Calculated properties

According to r2SCAN, NiPbBr6 (R-3, no. 148) has a second-order elastic constant C44 of 14.85 GPa, a Hill-averaged Poisson ratio of 0.324, an aggregate compressional wave velocity V_P of 2.757 km s⁻¹, a v_t (polycrystal) of 1.407 km s⁻¹ and a θ_D from the mean sound velocity of 153.2 K.
According to SevenNet-0 (machine-learned potential), AgAlSiSe4 (I-4) has a second-order elastic constant C44 of 22.19 GPa, a Hill-averaged Poisson ratio of 0.293, an aggregate compressional wave velocity V_P of 3.499 km s⁻¹, a v_t (polycrystal) of 1.893 km s⁻¹ and a θ_D from the mean sound velocity of 213.4 K.
According to PET-OMat-S (machine-learned potential), WCo3Si5 (I-4m2, no. 119) has a second-order elastic constant C44 of 70.76 GPa, a Hill-averaged Poisson ratio of 0.317, an aggregate compressional wave velocity V_P of 6.284 km s⁻¹, a v_t (polycrystal) of 3.251 km s⁻¹ and a θ_D from the mean sound velocity of 455.7 K.
According to PET-OMat-S (machine-learned potential), Ta6VCrMn8 (I4/mmm) has a second-order elastic constant C44 of 79.70 GPa, a Hill-averaged Poisson ratio of 0.288, an aggregate compressional wave velocity V_P of 5.242 km s⁻¹, a v_t (polycrystal) of 2.860 km s⁻¹ and a θ_D from the mean sound velocity of 397.0 K.
At the BLYP+D3 level, GeGaPSe (P3m1, no. 156) shows a second-order elastic constant C44 of 18.90 GPa and a Hill-averaged Poisson ratio of 0.222.
According to r2SCAN, CaLaAuCd (F-43m, no. 216) (at the lattice parameters of CaLaAuZn) has a second-order elastic constant C44 of 28.32 GPa, a Hill-averaged Poisson ratio of 0.354, an aggregate compressional wave velocity V_P of 3.571 km s⁻¹, a v_t (polycrystal) of 1.698 km s⁻¹ and a θ_D from the mean sound velocity of 193.8 K.
At the BEEF-vdW level, NiCo2 (Fd-3m, no. 227) (at the lattice parameters of RhCo2) shows a second-order elastic constant C44 of 68.94 GPa, a maximum local spin moment of 1.801 Bohr magnetons, a Hill-averaged Poisson ratio of 0.298, an aggregate compressional wave velocity V_P of 5.149 km s⁻¹, a v_t (polycrystal) of 2.760 km s⁻¹ and a θ_D from the mean sound velocity of 396.4 K.
According to MACE-MPA-0 (machine-learned potential), YIn2AlN4 (I4/mmm) has a second-order elastic constant C44 of 113.7 GPa, a Hill-averaged Poisson ratio of 0.272, an aggregate compressional wave velocity V_P of 6.704 km s⁻¹, a v_t (polycrystal) of 3.753 km s⁻¹ and a θ_D from the mean sound velocity of 536.0 K.
At the PET-OMat-S (machine-learned potential) level, Pt5Li (P4/mmm, no. 123) shows a second-order elastic constant C44 of 60.69 GPa, a Hill-averaged Poisson ratio of 0.319, an aggregate compressional wave velocity V_P of 3.207 km s⁻¹, a v_t (polycrystal) of 1.654 km s⁻¹ and a θ_D from the mean sound velocity of 223.2 K.
At the PET-MAD-S 1.6 (machine-learned potential) level, HgSe (R3m) (on the lattice of CdSe) shows a second-order elastic constant C44 of 9.11 GPa, a Hill-averaged Poisson ratio of 0.403, an aggregate compressional wave velocity V_P of 2.930 km s⁻¹, a v_t (polycrystal) of 1.182 km s⁻¹ and a θ_D from the mean sound velocity of 129.9 K. Experimentally, unstrained HgSe (F-43m) has a Poisson's ratio of 0.361 (isotropic average of measured elastic constants). Experimentally, unstrained HgSe (zincblende, F-43m) has a Debye temperature of 151 K (from elastic constants, low-temperature limit).
According to CHGNet 0.3.0 (machine-learned potential), NiVF6 (R-3) (remark: not the ground state) has a second-order elastic constant C44 of 13.34 GPa, a Hill-averaged Poisson ratio of 0.276, an aggregate compressional wave velocity V_P of 3.134 km s⁻¹, a v_t (polycrystal) of 1.743 km s⁻¹ and a θ_D from the mean sound velocity of 247.1 K.
According to Stillinger-Weber (force field), Cd3S2Se (R3m, no. 160) has a second-order elastic constant C44 of 35.12 GPa, a Hill-averaged Poisson ratio of 0.235, an aggregate compressional wave velocity V_P of 4.591 km s⁻¹, a v_t (polycrystal) of 2.703 km s⁻¹ and a θ_D from the mean sound velocity of 302.0 K.
At the SevenNet-0 (machine-learned potential) level, Ti5Co4Cu (P4/mmm) shows a second-order elastic constant C44 of 44.62 GPa and a Hill-averaged Poisson ratio of 0.437.
According to EAM (force field), Co3AgCu3 (I4mm) has a second-order elastic constant C44 of 61.90 GPa, a Hill-averaged Poisson ratio of 0.357, an aggregate compressional wave velocity V_P of 4.502 km s⁻¹, a v_t (polycrystal) of 2.120 km s⁻¹ and a θ_D from the mean sound velocity of 305.9 K.
According to r2SCAN, SrVS3 (Pm-3m) (on the lattice of SrSiS3) has a second-order elastic constant C44 of 38.89 GPa, a maximum local spin moment of 1.145 Bohr magnetons and a Hill-averaged Poisson ratio of 0.404.
At the PET-OMat-S (machine-learned potential) level, Co3AgAu3 (I4mm, no. 107) shows a second-order elastic constant C44 of 43.54 GPa, a Hill-averaged Poisson ratio of 0.420, an aggregate compressional wave velocity V_P of 3.473 km s⁻¹, a v_t (polycrystal) of 1.291 km s⁻¹ and a θ_D from the mean sound velocity of 176.9 K.
At the PET-MAD-S 1.6 (machine-learned potential) level, HfTiAsSb (P63mc, no. 186) shows a second-order elastic constant C44 of 98.20 GPa, a Hill-averaged Poisson ratio of 0.267, an aggregate compressional wave velocity V_P of 4.490 km s⁻¹, a v_t (polycrystal) of 2.533 km s⁻¹ and a θ_D from the mean sound velocity of 303.7 K.
At the PET-OMat-S (machine-learned potential) level, ZnY2Pd3 (P4/mmm, no. 123) shows a second-order elastic constant C44 of 32.27 GPa, a Hill-averaged Poisson ratio of 0.355, an aggregate compressional wave velocity V_P of 4.085 km s⁻¹, a v_t (polycrystal) of 1.937 km s⁻¹ and a θ_D from the mean sound velocity of 241.8 K.
According to PET-OMat-S (machine-learned potential), MnNiSn4 (P4/mmm, no. 123) (remark: not the ground state) has a second-order elastic constant C44 of 14.04 GPa, a Hill-averaged Poisson ratio of 0.345, an aggregate compressional wave velocity V_P of 3.014 km s⁻¹, a v_t (polycrystal) of 1.465 km s⁻¹ and a θ_D from the mean sound velocity of 176.4 K.
At the PET-MAD-S 1.6 (machine-learned potential) level, In5N2PAs2 (R3m, no. 160) shows a second-order elastic constant C44 of 27.57 GPa, a Hill-averaged Poisson ratio of 0.319, a calculated Vickers hardness (empirical relation) of 4.795 GPa, an aggregate compressional wave velocity V_P of 4.518 km s⁻¹, a v_t (polycrystal) of 2.330 km s⁻¹ and a θ_D from the mean sound velocity of 276.2 K.
At the PET-OMat-S (machine-learned potential) level, Ta8V (I4/mmm) shows a second-order elastic constant C44 of 35.23 GPa, a Hill-averaged Poisson ratio of 0.411, an aggregate compressional wave velocity V_P of 3.872 km s⁻¹, a v_t (polycrystal) of 1.505 km s⁻¹ and a θ_D from the mean sound velocity of 194.6 K.
According to MACE-MPA-0 (machine-learned potential), ScMn2Ga4 (I4/mmm, no. 139) has a second-order elastic constant C44 of 44.63 GPa, a Hill-averaged Poisson ratio of 0.215, an aggregate compressional wave velocity V_P of 4.814 km s⁻¹, a v_t (polycrystal) of 2.901 km s⁻¹ and a θ_D from the mean sound velocity of 383.9 K.
At the SevenNet-l3i5 (machine-learned potential) level, Nb5Mo4Co (P4/mmm) shows a second-order elastic constant C44 of 33.33 GPa, a Hill-averaged Poisson ratio of 0.422, an aggregate compressional wave velocity V_P of 5.410 km s⁻¹, a v_t (polycrystal) of 1.991 km s⁻¹ and a θ_D from the mean sound velocity of 263.4 K.
According to r2SCAN, Mg3Hg3Se5Te (P3m1) (on the lattice of Cd3Hg3Se5Te) has a second-order elastic constant C44 of 13.72 GPa, a Hill-averaged Poisson ratio of 0.323, an aggregate compressional wave velocity V_P of 3.293 km s⁻¹, a v_t (polycrystal) of 1.684 km s⁻¹ and a θ_D from the mean sound velocity of 180.2 K.